- WNbC2 (P4/mmm), on the lattice of TaNbC2: r2SCAN meta-GGA DOS within ~0.2 eV of E_F 0.424 states/eV per atom, ⟨v_F⟩ 7.797 10⁵ m/s, Voigt–Reuss–Hill shear modulus 176.9 GPa, E_Hill 442.6 GPa, elastic modulus C11 510.4 GPa, elastic modulus C12 233.5 GPa
- B1 HfN, +2.4% biaxial strain parallel to (001), zero out-of-plane strain: optB88-vdW (remark: without LO-TO splitting) highest optical phonon frequency at Γ 490 cm-1
- W2SSe3 (P3m1), -1% uniaxial strain along [1-100]: PBE+D3(BJ) average transverse strain 0.178 %
- scandium gallium aluminum oxide ScGa2AlO6 (No. 146): DFT (PBEsol) calculated E_gap 3.71 eV
- RhPd intermetallic (No. 123), -2.4% strain applied along the [110] axis: DFT (PBEsol) average transverse strain 0.927 %
- silver scandium oxide AgScO2 (No. 156): DFT (PBEsol) (remark: doubtful) orientationally averaged effective hole mass (harmonic average) 2.688 m_0
- GeSiCSn (No. 156), pressurized to 1 GPa: rev-vdW-DF2 DOS within ~0.2 eV of E_F 0.181 states/eV per atom
- manganese ruthenium platinum nitride Mn6RuPtN2 (No. 123), +1.5% biaxial strain parallel to (001), zero out-of-plane strain: DFT (PBEsol) (remark: doubtful) DOS within ~0.2 eV of E_F 0.790 states/eV per atom, spin polarisation of the electronic states near the Fermi level 18.19 %, largest on-site spin moment 3.125 Bohr magnetons, strain energy 5.303 meV/atom, half-trace of the in-plane stress tensor (compression negative) 5.709 GPa
- lanthanum aluminum boride La3AlB (No. 221): PET-OMat-S (machine-learned potential) Voigt–Reuss–Hill shear modulus 16.43 GPa, E_Hill 43.93 GPa, elastic modulus C11 65.68 GPa, elastic modulus C12 34.52 GPa, elastic modulus C44 17.02 GPa, isotropic Poisson ratio (VRH) 0.337
- GePSe3 (No. 14): DFT (PBE) D_calc 4.307 g/cm3, average nearest-neighbor distance 2.302 Å, cell length a 6.789 Å, b 7.752 Å, cell parameter along the c axis 12.00 Å, β (conventional cell) 123.7 degrees; vs experiment: GePSe3 (amorphous): density 3.9 g/cm³ (glass)
- ordered Ge0.5Si0.5O2 (No. 65), (001) in-plane biaxial strain of +1.5%: DFT-LDA lowest zone-center optical phonon frequency (negative if imaginary) 187.2 cm-1, mean clamped-ion dielectric constant 3.874
- zirconium molybdenum nitride ZrMo5N6 (No. 12), +1.6% biaxial strain parallel to (001), zero out-of-plane strain: PET-OMAD-S (machine-learned potential) strain energy 10.76 meV/atom, half-trace of the in-plane stress tensor (compression negative) 10.19 GPa
- ordered Sr0.5Ba0.5Ag2O2 (No. 5): r2SCAN+rVV10 electron effective mass m* 0.98 m_0
- tantalum molybdenum sulfide TaMoS4 (No. 8), (100) in-plane biaxial strain of -0.75%: DFT-LDA DOS within ~0.2 eV of E_F 0.453 states/eV per atom, strain energy 1.768 meV/atom, half-trace of the in-plane stress tensor (compression negative) -2.167 GPa
- In3Sb2As (No. 119): SevenNet-l3i5 (machine-learned potential) atomic volume 34.2 Å^3/atom
- Ba2SnO4 (I4/mmm): CHGNet 0.3.0 (machine-learned potential) elastic modulus C44 32.79 GPa, isotropic Poisson ratio (VRH) 0.308, longitudinal wave speed c_L in a polycrystal 4.758 km/s, polycrystalline transverse sound velocity 2.507 km/s, Debye temperature (elastic) 324.0 K
- NiAs-type FeO, +3% strain applied along the [11-20] axis: DFT-LDA DOS within ~0.2 eV of E_F 0.886 states/eV per atom, ⟨v_F⟩ 1.839 10⁵ m/s, largest on-site spin moment 3.211 Bohr magnetons; vs experiment: FeO (Fm-3m): ordered moment 4.03 μB (for Fe, for the composition Fe₀.₉₉O, at 8 K, by neutron diffraction, on a powder)
- niobium silicide NbSi2 (No. 225): DFT (PBEsol) energy per atom referenced to the P6422 structure 978.9 meV/atom
- Si3CO8 (C2), -0.75% biaxial strain in the (001) plane: GLLB-SC orientationally averaged effective hole mass (harmonic average) 2.627 m_0
- hafnium tin sulfide HfSnS4 (No. 164), +2.4% biaxial strain parallel to (0001), zero out-of-plane strain: PW91 calculated E_g (direct) 1.702 eV
- CdCl2-type CoCl2 (R-3m): HSE06 hybrid DFT net magnetization 1.00 μB/atom
- ordered Ba0.5Sr0.5ZrO3 (No. 123), -0.8% strain applied along the [100] axis: MACE-MPA-0 (machine-learned potential) atomic volume 15.0 Å^3/atom
- ordered Sn0.5Ge0.5S, isolated sheet, lattice parameters set to SnGeSe2 values: HSE06@PBE calculated E_g (direct) 2.227 eV
- MoZrTiN3 (P3m1): SevenNet-0 (machine-learned potential) lowest zone-center optical phonon frequency (negative if imaginary) 86.75 cm-1